Computed values

## TiPtSi (Pnma), +3% biaxial strain in the (001) plane, other dimensions held
PBEsol results
computed energy gap: 0.0 eV

## hexagonal Rb₅LiSe₃ (P6̄2m, hexagonal), at p = 2 GPa
HSE06@PBE results
computed Eg (direct): 2.214 eV

## tetragonal CaAl₂ZrO₆ (P4/mmm, tetragonal)
PBE results
computed Eg (direct): 2.438 eV

## L10 FeNi, biaxial ε∥ = +1%, (001) plane
PBEsol results
lowest zone-centre optic mode frequency (negative when imaginary): 212.8 cm-1

## rhombohedral ordered GaTe₀.₅Se₀.₅ (R3̄m, rhombohedral)
PET-OMat-S (machine-learned potential) results
average volume per atom: 24 A^3/atom

## tetragonal Al₃PAs₂ (I4̄m2, tetragonal)
PBE results
average volume per atom: 23 A^3/atom

## tetragonal bismuth vanadate (P4/nbm, tetragonal), biaxial ε∥ = +2%, (001) plane
PBEsol results
strain perpendicular to the (001) plane: -1.947 %

## gamma-MoC (P-6m2), +1% uniaxial strain along [0001]
PBE results
unit cell dimension a: 2.911 angstrom
c lattice constant: 2.856 angstrom
D_calc: 8.551 g cm⁻³
mean distance to the closest neighbouring atom: 2.206 angstrom
smallest first-neighbour distance of carbon: 2.206 angstrom
longest C–X distance (X = first-shell neighbor): 2.206 angstrom
observed: unstrained MoC (hexagonal, P-6m2): a = 2.901, c = 2.786 Å (diffraction database reference); unstrained MoC (γ, hexagonal, P-6m2): density 8.65 g/cm³

## tetragonal SnCd₃Se₂Te₂ (P4mm, tetragonal), biaxial ε∥ = +3%, (001) plane
rev-vdW-DF2 results
density of states N(E) averaged over approximately EF ± 0.2 eV: 0.235 states/eV per atom
ΔE vs. the undeformed cell: 14.71 meV atom⁻¹
half-trace of the in-plane stress tensor (compression negative): 2.866 GPa

## trigonal ReMoS₂Te₂ (P3m1, trigonal), biaxial ε∥ = +0.8%, (0001) plane
PBEsol results
computed energy gap: 0.0 eV

## BaGeO₂, two-dimensional structure, lattice fixed to that of PbGeO₂
WC results
remark: doubtful: the pseudopotential, basis or grid may have caused an error
EA: 0.4 eV

## monoclinic ordered Sn₀.₂₅Ge₀.₇₅Se (Pm, monoclinic), uniaxial strain ε = -1% along [100]
LDA results
me*: 0.17 m_e

## tetragonal Li₂SbNbO₆ (P4/mmm, tetragonal)
PBE results
me*: 0.26 m_e

## monoclinic H₄NiO₂Cl₂ (C2/m, monoclinic)
rSCAN results
average volume per atom: 12 A^3/atom

## tetragonal PdMn (P4/mmm, tetragonal)
r2SCAN results
density of states N(E) averaged over approximately EF ± 0.4 eV: 0.322 states/eV per atom
max. Γ phonon freq. (computed cell): 212.6 cm-1
largest local spin magnetic moment μ_spin: 4.146 μ_B
observed: PdMn (CuAuI type, P4/mmm): ordered moment 4.4 μB (for Mn, 298 K, neutron diffraction)

## monoclinic AuIn₂ (C2/m, monoclinic)
PBEsol results
D_calc: 10.71 g cm⁻³
mean distance to the closest neighbouring atom: 2.953 angstrom
unit cell dimension a: 12.59 angstrom
lattice constant b: 3.303 angstrom
c lattice constant: 3.267 angstrom
angle β between the conventional lattice vectors a and c: 103.2 deg
observed: AuIn2 (Fm-3m): density 10.3 g/cm³